| Formula | Symmetry | Case | Method | Remark | Result | experiment |
|---|---|---|---|---|---|---|
| GeVAsO6 | P312 | - | GGA-PBEsol | without LO-TO splitting | highest phonon wavenumber at q = 0 (without LO–TO splitting) 677 cm-1 | - |
| HfMn4Ti | #216 | - | GGA-PBEsol | - | wavenumber of the lowest-lying optical phonon at the Brillouin zone centre (negative if imaginary) 146.0 cm-1 | - |
| MgCdSe2 | P-4m2 | - | HSE | - | calculated band gap 2.47 eV | - |
| AlGaS2Se | #8 | - | HSE12 | - | incompressibility 32 GPa | - |
| GaLa3Sn2 | #164 | - | r²SCAN | without LO-TO splitting | highest phonon wavenumber at q = 0 (without LO–TO splitting) 135 cm-1 | - |
| GeSi5Sn2 | #111 | - | SevenNet-0 (machine-learned potential) | - | elastic constant C44 30.05 GPa; Poisson's ratio from the Hill-averaged bulk and shear moduli 0.320; calculated Vickers hardness (empirical relation) 4.028 GPa; polycrystalline P-wave velocity 5.066 km/s; transverse wave speed cT in a polycrystalline solid 2.606 km/s; Debye temperature ΘD from the average sound velocity 302.0 K | - |
| fluorite-type platinum dialuminide | - | uniaxial strain ε = +1.2% along [111] | SevenNet-l3i5 (machine-learned potential) | - | strain energy 0.365 meV atom⁻¹; applied uniaxial stress (σ > 0 for tension) 0.539 GPa | - |
| AlInPSb | #160 | uniaxial strain ε = -1.2% along [1-100] | r²SCAN | - | strain energy 0.989 meV atom⁻¹; applied uniaxial stress (σ > 0 for tension) -0.964 GPa | - |
| monoclinic zinc tungstate | - | uniaxial strain ε = -1.2% along [001] | GGA-PBEsol | without LO-TO splitting | highest phonon wavenumber at q = 0 (without LO–TO splitting) 881 cm-1 | unstrained ZnWO4 (P2/c): highest zone-centre phonon = 906.9 cm⁻¹ (Raman scattering) |
| Cu4MgP2 | #136 | - | rVV10 | doubtful: it includes the strain energy of another functional's geometry | E_form -0.15 eV atom⁻¹ | - |
| B2Cu2S3Se | #5 | under biaxial strain of +2% in the (001) plane | DD-RSH-CAM | - | calculated band gap 3.00 eV | - |
| BCaIr3 | #221 | - | HSEsol | without LO-TO splitting | highest phonon wavenumber at q = 0 (without LO–TO splitting) 620 cm-1 | - |
| Al3LaNi2 | #191 | - | MACE-MPA-0 (machine-learned potential) | - | isotropic shear modulus μ (Hill approximation) 54.66 GPa; Hill-averaged Young's modulus 138.1 GPa; elastic constant C11 156.2 GPa; elastic constant C12 57.39 GPa; elastic constant C13 70.31 GPa; elastic constant C33 169.3 GPa | - |
| Ba3O9PbSn2 | #164 | - | HSE | - | crystal density 7.642 g/cc; average nearest-neighbor distance 2.239 Å; cell parameter a 5.895 Å; c 7.225 Å; mean interatomic distance between tin and its 6 nearest neighbouring atoms 2.058 Å | - |
| Ag3AuTeSe | R3 | - | PET-MAD-S 1.6 (machine-learned potential) | - | atomic volume 24.2 Å^3/atom | - |
| LaAg2Al2 | I4/mmm | - | PBEsol+SOC | - | wavenumber of the lowest-lying optical phonon at the Brillouin zone centre (negative if imaginary) 58.41 cm-1 | - |
| Ag2PtSc | #123 | external pressure of 10 GPa | sX-LDA | - | calculated band gap 0.00 eV | - |
| Al2MgZn4 | #12 | - | r²SCAN | - | wavenumber of the lowest-lying optical phonon at the Brillouin zone centre (negative if imaginary) 81.35 cm-1 | - |
| Cu3La2O6Y | #12 | - | PBEsol+U | doubtful | conduction-band effective mass 0.80 m_e | - |
| CsI | Fm-3m | - | MS0 | - | relative energy E_rel vs. the CsCl-type polymorph -16.72 meV atom⁻¹ | - |
| CaMg2Sb2 | #164 | - | HSE | - | calculated smallest direct gap 2.053 eV | - |
| SrLaZnIn | F-43m | on the lattice of CaLaZnIn | WC | - | DOS near EF (about ±0.2 eV) 0.752 states/eV per atom; mean carrier speed at the Fermi energy 2.936 10⁵ m/s | - |
| SnO (stannous oxide) | #31 | under biaxial strain of -1% in the (001) plane | DFT-LDA | doubtful: it relaxed to a cell whose proportions differ from the given one's by over 8% | strain energy 0.802 meV atom⁻¹; average in-plane stress (σxx + σyy)/2 (tensile > 0) -0.676 GPa | - |
| HgGa2PbCl4 | C2/m | - | PET-OMAD-S (machine-learned potential) | - | isotropic shear modulus μ (Hill approximation) 8.12 GPa; Hill-averaged Young's modulus 21.58 GPa; Poisson's ratio from the Hill-averaged bulk and shear moduli 0.329; polycrystalline P-wave velocity 2.420 km/s; transverse wave speed cT in a polycrystalline solid 1.222 km/s; Debye temperature ΘD from the average sound velocity 137.1 K | - |